compound & space group & case & theory & remark & average volume per atom [Å^3/atom] & expt. \\
\hline
YAgS2O8 & Amm2 & - & LDA & - & 12 & - \\
TlIn₃Sb₄ & P3m1, #156 & - & SevenNet-0 (machine-learned potential) & - & 37 & - \\
LuOs₃B₂ & P6/mmm, #191 & +1.6% biaxial strain in the (10-10) plane & PBE & - & 14 & unstrained LuOs3B2 (P6/mmm): volume = 13.16 Å³/atom (diffraction) \\
Ti₈C₅ & R3̄m, #166 & +1.5% biaxial strain in the (0001) plane & PBEsol & - & 12 & - \\
SnPbGa₂P₂As₂ & Cm, #8 & - & PET-MAD-S 1.6 (machine-learned potential) & - & 22 & - \\
V₂Se₅ & I4/mmm, #139 & at 6 GPa & PBEsol & - & 23 & - \\
SnSi₃ & R3m, #160 & +1.5% uniaxial strain along [0001] & PBEsol & - & 24 & - \\
Ti₂TaNbCo₈ & R3m, #160 & +1.5% uniaxial strain along [11-20] & PBEsol & - & 12 & - \\
HfSn₂O₆ & I4/mmm, #139 & - & PBEsol & - & 11 & - \\
SnSi₇ & Amm2, #38 & - & GFN1-xTB (tight binding) & - & 23 & - \\
κ-AlCo3C & Pm-3m & - & MACE-MPA-0 (machine-learned potential) & - & 10 & - \\
wurtzite AlSb & - & - & SevenNet-0 (machine-learned potential) & - & 30 & AlSb (F-43m): volume = 28.86 Å³/atom (diffraction) \\
RbOH & P2₁/m, #11 & -0.75% biaxial strain in the (010) plane & LDA & - & 15 & - \\
gamma-TeO2 & P212121 & - & MACE-MPA-0 (machine-learned potential) & - & 17 & volume = 15.23 Å³/atom (diffraction) \\
α-AuTi₃ & - & - & r2SCAN & - & 17 & volume = 17.83 Å³/atom (diffraction) \\
rock salt YN & Fm3̄m, #225 & - & PBE & - & 15 & volume = 14.50 Å³/atom (diffraction) \\
Sc₂Al₃BN₆ & P3m1, #156 & - & PBE & - & 11 & - \\
Hf₃Ge₃Si₆N₁₆ & P1, #1 & - & PET-OMat-S+D3(BJ) (machine-learned potential) & - & 12 & - \\
HfZr₂N₃ & P3̄m1, #164 & - & PET-OMAD-S (machine-learned potential) & - & 12 & - \\
zinc blende CdSe & F4̄3m, #216 & - & PBEsol & - & 28 & CdSe (P63mc): volume = 28.05 Å³/atom (diffraction) \\
WMoSiN & Pmm2, #25 & - & PET-MAD-S 1.6 (machine-learned potential) & - & 13 & - \\
HfGeSi₂O₈ & P222₁, #17 & - & PBE & - & 11 & - \\
MnFeBr6 & R3 & +3.6% biaxial strain in the (0001) plane & rev-vdW-DF2 & - & 28 & - \\
Y₂GeO₅ & C2/c, #15 & - & PET-OMAD-S (machine-learned potential) & - & 14 & volume = 14.09 Å³/atom (300 K, diffraction) \\
GaP & R3̄m, #166 & -1% biaxial strain in the (11-20) plane & PBEsol & - & 20 & unstrained GaP (F-43m): volume = 20.24 Å³/atom (diffraction) \\
AlB₂N₂P & Amm2, #38 & - & rVV10 & - & 13 & - \\
Ta₆NbC₇ & Immm, #71 & -1% biaxial strain in the (010) plane & PET-OMat-S (machine-learned potential) & - & 11 & - \\
Cs₂SnGeI₆ & P4/m, #83 & -1% uniaxial strain along [001] & PBE & - & 46 & - \\
Mg₄Cu₄S₅Se₃ & R3m, #160 & - & PBEsol & - & 21 & - \\
HgMnS₂ & R3m, #160 & - & SevenNet-0 (machine-learned potential) & not the ground state & 24 & - \\
MgSnN₂ & P3m1, #156 & -1% biaxial strain in the (0001) plane & WC & - & 14 & - \\
CrTiHfN₃ & I4mm, #107 & - & BLYP & - & 11 & - \\